Simulation summary

With PET-OMAD-S (machine-learned potential), we obtain for cubic AuAg [Pm-3m, #221] a formation energy of 0.00 eV per atom. In experiments on Ag0.5Au0.5 (alloy, Fm-3m), the formation enthalpy is -0.95 kcal/mol (solid solution).

Calculations on monoclinic P4S5 [P2_1/m, #11] (P = 3 GPa) with HSE yield a calculated band gap of 2.95 eV.

With PET-MAD-S 1.6 (machine-learned potential), we obtain for pyrochlore In2Ge2O7 a volume of 10.5 Å³ per atom. As measured, In2Ge2O7 (C2/m) has a volume of 12.54 Å³/atom (diffraction).

Calculations on LiCdSn [P63/mmc] (on the lattice of LiMgSn) with PBE+rVV10L (remark: doubtful) yield a density of states within about 0.2 eV of the Fermi level of 0.444 states/eV per atom.

With SevenNet-0 (machine-learned potential), we obtain for monoclinic Ta6Mo [C2/m, #12] (uniaxially strained by +3% along [010]) an energy relative to the unstrained cell of 3.694 meV/atom and a uniaxial stress, positive in tension of 2.139 GPa.

Calculations on tetragonal Sn2TiSiO8 [I-4m2, #119] with GGA-PBEsol (remark: doubtful) yield a hole mass (harmonic mean over directions) of 4.469 m_e.

With GGA-PBE, we obtain for SrCaFe2O6 [P4/mmm] (-3% biaxial strain in the (100) plane) a density of states within about 0.2 eV of the Fermi level of 0.229 states/eV per atom, a spin polarisation near the Fermi level of -33.40 %, a largest spin moment on one atom of 2.630 μB and a mean in-plane stress, positive in tension of -8.669 GPa.

With GGA-PBE, we obtain for Be2RuPt [P4/mmm] a density of states within about 0.2 eV of the Fermi level of 0.622 states/eV per atom and a mean Fermi velocity of 4.765 10⁵ m/s.

Calculations on cubic Ba4HfZr3O12 [Im-3m, #229] with HSE06@PBE yield a calculated smallest direct gap of 5.236 eV.

With r²SCAN, we obtain for orthorhombic Pb2Cd2SeTe3 [Pmmm, #47] a lattice constant a of 4.373 Å, a lattice constant b of 6.295 Å, a lattice constant c of 8.770 Å, a density of 7.573 g/cm³ and a mean distance to the nearest neighbour of 3.061 Å.

With LDA, we obtain for SiCO4 [P21] (+1.6% biaxial strain in the (010) plane) a volume of 10.2 Å³ per atom.

Calculations on trigonal ScInAlN3 [P3m1, #156] (uniaxially strained by -0.75% along [11-20]) with r²SCAN yield a hole mass (harmonic mean over directions) of 0.861 m_e, an energy relative to the unstrained cell of 0.638 meV/atom and a uniaxial stress, positive in tension of -2.552 GPa.

Calculations on cubic HfGe [F-43m, #216] with CHGNet 0.3.0 (machine-learned potential) yield a volume of 28.8 Å³ per atom.

With r²SCAN, we obtain for orthorhombic Sr2OI2 [Cmmm, #65] a volume of 31.1 Å³ per atom. Experiment gives Sr2OI2 (Ibam) a volume of 31.09 Å³/atom (173 K, diffraction).

With PET-OMat-S (machine-learned potential), we obtain for a 2D slab of Cu2WS4 (uniaxially strained in-plane by +1%, normal to a shortest lattice vector) (remark: without LO-TO splitting) a highest zone-center phonon frequency of 442 cm⁻¹.

With GGA-PBEsol, we obtain for rhombohedral CsBe2BO3F2 [R32, #155] a static dielectric constant of 5.3.

With GGA-PBEsol, we obtain for monoclinic HfZr2O6 [C2, #5] (uniaxial strain ∥ [100]: +2.4%, transverse dimensions constant) an energy relative to the unstrained cell of 3.467 meV/atom and a uniaxial stress, positive in tension of 2.141 GPa.

With AM05, we obtain for trigonal AlVC2 [P3m1, #156] (remark: doubtful: it includes the strain energy of another functional's geometry) a formation energy of 0.20 eV per atom.

Calculations on tetragonal Ba2ZrSnO6 [P4/mmm, #123] (uniaxial strain ∥ [100]: +1%, transverse dimensions constant) with r²SCAN yield a mean distance to the nearest neighbour of 2.250 Å, a shortest distance from Ba to its first shell of neighbours of 2.924 Å and a longest distance from Ba to its first shell of neighbours of 2.983 Å.

With GGA-PBE, we obtain for tetragonal GaAl2SbAs2 [I-4m2, #119] an elastic constant C13 of 41.51 GPa, an elastic constant C33 of 91.19 GPa, an elastic constant C44 of 43.75 GPa, a Poisson's ratio (Hill average) of 0.248, a Vickers hardness (empirical estimate) of 5.297 GPa and a longitudinal speed of sound in a polycrystal of 4.966 km/s.

Calculations on hexagonal GeSb4Te7 with r²SCAN (remark: doubtful: it includes the strain energy of another functional's geometry) yield a formation energy of -0.11 eV per atom. When it is measured, the formation enthalpy is -0.11687 eV/atom (layered tetradymite-like, 298 K, silver-saturated, extrapolated from 455-505 K, EMF of galvanic cells).

Calculations on Cr4PtC2P [Ibam] with GGA-PBE yield a net magnetic moment of 0.00 μB per atom.

With GGA-PBEsol, we obtain for SrAl2ZrO6 [I-42m] a hole mass (harmonic mean over directions) of 0.969 m_e.

Calculations on orthorhombic SnSiO4 [Cmmm, #65] (+3% isotropic strain within the (010) plane) with HSE yield a calculated band gap of 2.87 eV.

With GGA-PBEsol, we obtain for tetragonal Sr2PbTiO6 [P4mm, #99] a mean electron effective mass of 0.30 electron masses.

Calculations on orthorhombic ZrHf3Si2Ge2 [Pmm2, #25] with PET-OMat-S (machine-learned potential) (remark: without LO-TO splitting) yield a highest zone-center phonon frequency of 333 cm⁻¹.

With GGA-PBEsol, we obtain for LiB [P63/mmc] a density of states within about 0.2 eV of the Fermi level of 0.152 states/eV per atom and a mean Fermi velocity of 5.942 10⁵ m/s.

With PBEsol+D3(BJ), we obtain for CdAlS2Cl [P2/m] a volume of 21.4 Å³ per atom.

With GGA-PBE, we obtain for Pb4SnS4Se [R3m] (-2.4% biaxial strain in the (11-20) plane) a volume of 26.4 Å³ per atom.

With WC, we obtain for trigonal Nb4CN3 [P3m1, #156] (-2.25% isotropic strain within the (0001) plane) a volume of 12.8 Å³ per atom.

Calculations on a sheet of AgCrP2Se6 (+3.6% uniaxial strain in its plane, at right angles to a shortest lattice vector, other dimensions held) with GGA-PBEsol yield a largest spin moment on one atom of 2.691 μB, an energy relative to the unstrained cell of 7.333 meV/atom and a uniaxial stress, positive in tension of 1.945 N/m.

Calculations on trigonal Mg4S2SeTe [P3m1, #156] (-3% isotropic strain within the (0001) plane) with PET-OMat-S (machine-learned potential) yield a volume of 25.7 Å³ per atom.